At the DFT-PBEsol level, rock-salt sodium bromide (Fm-3m, no. 225) ((111)-plane biaxial strain: +3%) shows an average volume per atom of 26.7 Å^3/atom. Measurements on unstrained NaBr (Fm-3m) find a volume of 26.64 Å³/atom (diffraction).
According to DFT-PBEsol, KTaO3 (Pm-3m) (+2.4% biaxial strain in the (001) plane) has an average volume per atom of 13.2 Å^3/atom. In experiments on unstrained KTaO3 (Pm-3m), the volume is 12.69 Å³/atom (298 K, diffraction).